| formula | symmetry | case | functional | remark | low-frequency dielectric constant | observed |
|---|---|---|---|---|---|---|
| Mg4As2Se | P-6m2 | - | DFT (PBEsol) | doubtful | 22.1 | - |
| cubic perovskite KMgF3 | - | +2.4% equibiaxial strain in (001) | DFT (PBE) | - | 7.9 | unstrained KMgF3 (Pm-3m): static permittivity = 5.98 |
| wurtzite BeO | - | ε_[0001] = -1.5%, uniaxial | DFT (PBEsol) | - | 7.0 | unstrained BeO (P63mc): static permittivity = 6.5 (ceramic, at 1 MHz) |
| TiGeO4 | Cmmm | -1.6% biaxial strain in the (001) plane | DFT (PBE) | doubtful | 83.4 | - |
| ordered Sc0.25Al0.75N | Pm-3m | - | DFT (PBE) | - | 38.2 | Sc0.25Al0.75N (wurtzite, P63mc): static permittivity = 12.5 (film, along c, impedance spectroscopy) |
| MgHgF4 | Cmmm | -0.8% biaxial strain in the (100) plane | DFT (PBE) | - | 8.5 | - |
| CdZn2S3 | Imm2 | +0.5% biaxial strain in the (100) plane | DFT (PBE) | - | 9.9 | - |
| Cd3BeS2Se2 | Cmm2 | - | DFT (PBEsol) | doubtful | 10.1 | - |
| PbSi4C5 | I-4 | - | DFT (PBEsol) | - | 12.6 | - |
| tetragonal ZrOS | P4/nmm | +3% uniaxial strain along [110] | DFT (PBEsol) | doubtful | 22.7 | - |
| TiHf3O8 | Cmmm | - | DFT (PBEsol) | - | 49.2 | - |
| AgPO3 | R3m | - | DFT (PBE) | - | 11.5 | - |
| Na2PtO2 | Immm | uniaxial ε_[001] = +1.5%, ε⊥ = 0 | DFT (r2SCAN) | - | 8.4 | - |
| ordered AlAs0.5P0.5 | P-4m2 | ε_[001] = +3%, uniaxial | PBE+D3(BJ) | - | 10.8 | - |
| InGaAl2N4 | I-4 | ε_[100] = -1.2%, uniaxial | DFT-LDA | - | 9.8 | - |
| LuTaO4 | I4_1/amd | - | DFT (PBEsol) | - | 15.7 | LuTaO4 (M'-type fergusonite, P2/a, P2/c): static permittivity = 16.2 (ceramic, 300 K, infrared reflectivity fit) |